DFT results

Within GFN1-xTB (tight binding), c-BN (+3% axial strain in the [111] direction) is found to have a calculated smallest valence-to-conduction band gap at the same k-point of 8.622 eV. Experiment gives BN (hexagonal (layered), P63/mmc) a smallest direct gap of 6.42 eV (film, 300 K, photocurrent excitation spectroscopy).

MgSiO3 in Imm2, orthorhombic (starting from the monoclinic Cm structure) was studied in PBE+D3, where its calculated smallest valence-to-conduction band gap at the same k-point equals 4.240 eV. In the lab, MgSiO3 (enstatite, Pbca) shows a band gap of 8.8 eV (300 K, normal-incidence specular reflectance).

Within PBE0, cubic Cs3Sb in Fm-3m (at 0.5 GPa) is found to have a calculated smallest valence-to-conduction band gap at the same k-point of 2.308 eV. Measurements on Cs3Sb (alloy, Fd-3m) at ambient pressure find a band gap of 1.6 eV (300 K).

Within HSE06 hybrid DFT, ZrSiO4 in P-3m1, trigonal is found to have a calculated smallest valence-to-conduction band gap at the same k-point of 5.327 eV.

ordered GeS0.25Se0.75 in Pm, monoclinic (-1% axial strain in the [001] direction) was studied in GLLB-SC, where its calculated smallest valence-to-conduction band gap at the same k-point equals 1.718 eV.

Within DFT (PBEsol), BaTiO3 in Amm2, orthorhombic (ε_biax = +2% in the (100) plane, all other strains zero) is found to have a calculated smallest valence-to-conduction band gap at the same k-point of 2.864 eV. As measured, unstrained BaTiO3 (tetragonal, P4mm) has a smallest direct gap of 3.05 eV (single crystal, 298 K, from k^2 extrapolation, optical absorption edge).

BaSrTi2O6 in Fm-3m, cubic (-1.5% axial strain in the [111] direction) was studied in HSE06 hybrid DFT, where its calculated smallest valence-to-conduction band gap at the same k-point equals 3.257 eV. When BaSrTi2O6 (alloy, Pm-3m) is measured, the smallest direct gap is 3.96 eV (film, optical transmittance).

Within PBEsol+U, MgZn3O4 in P3m1 (+2.4% biaxial strain in the (11-20) plane, other dimensions held) is found to have a calculated smallest valence-to-conduction band gap at the same k-point of 1.510 eV. In experiments on MgZn3O4 (alloy, P63mc), the band gap is 3.83 eV (film, optical absorption).

Within HSE06+D3(BJ)-ATM, AgVO3 in C2/c, monoclinic is found to have a calculated smallest valence-to-conduction band gap at the same k-point of 3.386 eV.

ordered Hf0.5Zr0.5S2 in P2/m, monoclinic was studied in DFT-LDA, where its calculated smallest valence-to-conduction band gap at the same k-point equals 0.778 eV.

Sn3S2Se4 in P3m1 (+1.5% uniaxial strain along [1-100]) was studied in HSE06@PBE, where its calculated smallest valence-to-conduction band gap at the same k-point equals 1.650 eV.

Within HSE06@PBE, ordered Hf0.75Zr0.25O2 in C2/m, monoclinic is found to have a calculated smallest valence-to-conduction band gap at the same k-point of 5.786 eV.

SnSi2O6 in C2, monoclinic was studied in GW (G₀W₀@PBE), where its calculated smallest valence-to-conduction band gap at the same k-point equals 6.345 eV.

Within HSE06 hybrid DFT, KLaTi2O6 in Amm2 is found to have a calculated smallest valence-to-conduction band gap at the same k-point of 3.925 eV.

Within r2SCAN meta-GGA, Ba3SnTi2O9 in P4/mmm, tetragonal (keeping the Pb3SnTi2O9 lattice) is found to have a calculated smallest valence-to-conduction band gap at the same k-point of 2.419 eV.

Within HSE06@PBE, rhombohedral InSe is found to have a calculated smallest valence-to-conduction band gap at the same k-point of 0.860 eV. When it is measured, the smallest direct gap is 1.35 eV (rhombohedral).